Calculated properties

rev-vdW-DF2 gives SnMoSe4 (P3m1) an average volume per atom of 23.4 Å^3/atom.
PBE gives Ta2MoN3 (P-6) a density of electronic states g(E) within roughly 0.2 eV on either side of the Fermi level of 0.438 states/eV per atom.
PBE+D3(BJ) predicts that MgI2 (P6_3mc) has an εs of 7.4.
r2SCAN+rVV10 gives PbHgS2 (R3m) an electron band mass of 0.26 m₀.
SevenNet-0 (machine-learned potential) gives Na2H2OTe (Pm) a bulk modulus B0 of 13 GPa.
vdW-DF-cx gives ordered Sc0.5Al0.5N (R-3m) (+1% isotropic strain within the (11-20) plane) an average volume per atom of 10.0 Å^3/atom.
PET-OMat-S (machine-learned potential) predicts that CdZn5S6 (P3m1) (+2% isotropic strain within the (0001) plane) has an average volume per atom of 21.7 Å^3/atom.
PBEsol gives ordered Co3Ga0.5Al0.5 (P4/mmm) (at 1.5 GPa) a density of electronic states g(E) within roughly 0.2 eV on either side of the Fermi level of 1.580 states/eV per atom, a DOS spin polarization near EF of -79.66 % and a largest on-site spin moment of 1.333 μ_B.
Experiment gives Ba2CaWO6 (I4/m) a volume of 14.81 Å³/atom (diffraction). PW91 predicts that Ba2CaWO6 (I4/m) has an average volume per atom of 15.1 Å^3/atom.
PET-OMat-S (machine-learned potential) gives OsPt2Ni (P4/mmm) a formation enthalpy of 0.17 eV per atom.
PBE predicts that Ti4AlSiC2 (Pm) (at 10 GPa) has an average volume per atom of 12.7 Å^3/atom.
GLLB-SC gives GaPSe4 (I-4) (under biaxial strain of -3.6% in the (001) plane, other dimensions fixed) a calculated band gap of 2.39 eV.
PBEsol gives Li2PtO2 (Immm) a calculated density of 7.713 g/cm^3, a nearest-neighbor distance averaged over all atoms of 1.952 angstrom, a unit-cell parameter a of 3.074 angstrom, a b-axis length of 3.801 angstrom, a length of lattice vector c of 8.878 angstrom and an average distance from the Pt site to its 4 nearest neighbors of 2.035 angstrom.
revTPSS gives TiN (P63/mmc) (on the lattice of ZrN) (remark: doubtful) an average vF of 2.970 10⁵ m/s.
PBE gives Li3Mn2Zn3 (P4mm) a formation enthalpy of 0.10 eV per atom.
r²SCAN gives La2NiSiTe6 (P4/mmm) a density of electronic states g(E) within roughly 0.2 eV on either side of the Fermi level of 0.516 states/eV per atom.
PET-MAD-S 1.6+D3(BJ) (machine-learned potential) predicts that CuPt-ordered Ga0.5Al0.5As (R3m) has an average volume per atom of 22.5 Å^3/atom.
PBEsol gives TaCo2Al (P4/mmm) a θD from the mean sound velocity of 432.0 K.
LDA gives Ni4In7Sb (R3m) (under biaxial strain of +2.4% in the (0001) plane, other dimensions fixed) a density of electronic states g(E) within roughly 0.4 eV on either side of the Fermi level of 0.444 states/eV per atom, an energy difference ΔE with respect to the unstrained lattice of 14.78 meV/atom and a half-trace of the in-plane stress tensor (compression negative) of 4.877 GPa.
PBE predicts that ordered HgSe0.25Te0.75 (P3m1) (remark: doubtful: it includes the strain energy of another functional's geometry) has a formation enthalpy of -0.18 eV per atom.
rev-vdW-DF2 predicts that Al3B3N5As (P3m1) has a calculated band gap of 0.00 eV.
In the lab, ScAlO3 (perovskite, Pnma) shows a shear modulus of 140 GPa (isotropic aggregate). r²SCAN predicts that ScAlO3 (R3c) has a hole effective mass (harmonic mean over directions) of 1.115 m₀, a G_Hill of 109.9 GPa, a VRH Young's modulus of 277.7 GPa, an elastic stiffness constant C11 of 402.8 GPa and an elastic stiffness constant C12 of 181.5 GPa.
PBE+U gives Ca2CoOsO6 (P21/c) a largest on-site spin moment of 2.630 μ_B.
r²SCAN gives ordered Si0.5Ge2.5N4 (Pm) a calculated lowest direct bandgap of 2.797 eV.